| Compound | Symmetry | System | Functional | Remark | Calculated band gap [eV] | expt. |
|---|---|---|---|---|---|---|
| MgCo$_{2}$ | Fd-3m, No. 227 | moments aligned ↑↑↓↓ | GGA-PBEsol | - | 0.00 | - |
| Ag2CdSiSTe3 | Cm | Cm order with 67% unlike pairs | HSE | - | 1.15 | - |
| TaNb6WC4 | P3m1 | -1% biaxial strain in the (0001) plane | r²SCAN | - | 0.00 | - |
| FeCo$_{10}$Ni | Pmm2, No. 25 | - | HSE | doubtful: the cell isn't fully relaxed | 0.00 | - |
| Zn$_{4}$S$_{2}$SeTe | C2, No. 5 | - | HSE | - | 2.50 | - |
| C$_{8}$H$_{10}$N$_{2}$O$_{6}$ | P1, No. 1 | at 3 GPa | DD-RSH-CAM | - | 6.15 | - |
| PdO$_{2}$F$_{2}$ | P-1, No. 2 | - | r²SCAN | - | 1.15 | - |
| Hf2RuPdP2 | Pmm2 | - | HSE | - | 1.22 | - |
| Zn$_{2}$In$_{2}$N$_{2}$SO | Pm, No. 6 | - | LDA | - | 0.00 | - |
| SrCoAlO₆ | P3̄1c | constrained to the SrCoGaO₆ lattice | r²SCAN | - | 0.00 | - |
| Li3CuF6 | R3 | - | HSE | doubtful: the cells may be in different spin or electronic states, so their differences needn't come from the stated change | 4.00 | - |
| HfTiNbSn | P4mm, No. 99 | ε$_{biax}$ = +1.6% in the (001) plane, all other strains zero | GGA-PBEsol | - | 0.00 | - |
| Rb$_{2}$MgCdF$_{6}$ | Fm-3m, No. 225 | biaxial ε$_{∥}$ = -1%, (001) plane | HLE16 | - | 7.15 | - |
| CsRb2Ag3As2 | R-3m | -1.5% biaxial strain in the (0001) plane | TASK | - | 2.17 | - |
| Ga8As7Sb | I-42m | - | HSE | - | 1.15 | - |
| Pd$_{8}$Al | I4/mmm, No. 139 | - | WC | - | 0.00 | - |
| SrZnO$_{2}$ | R-3m, No. 166 | biaxial ε$_{∥}$ = +1%, (10-10) plane | r²SCAN+D3(BJ) | - | 2.71 | SrZnO2 (Pnma): band gap = 3.95 eV (nanostructure, optical absorption edge) |
| ordered HfGa$_{0.75}$Al$_{0.25}$ | Pmm2, No. 25 | - | optB86b-vdW | - | 0.00 | - |
| NaCaLaBr6 | P3 | on the lattice of NaSrLaBr6 | r²SCAN | - | 3.59 | - |
| Sn$_{2}$GePb | I-42d, No. 122 | - | PBEsol+D3(BJ) | - | 0.00 | - |
| C9H11NO3 | P1 | - | evGW0@r²SCAN | - | 6.30 | - |
| Ba$_{2}$PbSn$_{2}$O$_{7}$ | I4/mmm, No. 139 | at 10 GPa | HSE | - | 4.51 | - |
| MgZrRuRh | F-43m | - | HSE | - | 0.00 | - |
| Ba3Ag2Bi4 | C2/m | on the lattice of Ba3Ag2Sb4 | optB88-vdW | - | 0.00 | - |
| CsMnCl$_{3}$ | Pm-3m, No. 221 | biaxial ε$_{∥}$ = +3%, (001) plane | LDA+U | - | 3.80 | - |
| InAl$_{5}$PSb$_{5}$ | P3m1, No. 156 | same cell size and shape as InGa$_{5}$PSb$_{5}$ | HSE | - | 0.41 | - |
| Ca$_{2}$GeSe$_{4}$ | Cmmm, No. 65 | same cell size and shape as Ca$_{2}$SnSe$_{4}$ | HSE | - | 0.51 | - |
| Ga4GeO4 | Cmc21 | - | r²SCAN0 | - | 3.81 | - |
| Au$_{2}$SnBi | P3m1, No. 156 | - | LDA | - | 0.00 | - |
| Pb$_{2}$Ta$_{2}$O$_{7}$ | C2/m, No. 12 | - | HSE | - | 4.13 | - |
| C5H5NO3S | P21/c | at 6 GPa | LDA | - | 2.71 | - |
| Mn$_{2}$GeSe$_{4}$ | I-42m, No. 121 | -2.4% [001] uniaxial strain, lateral dimensions fixed | HSE12s | - | 2.02 | - |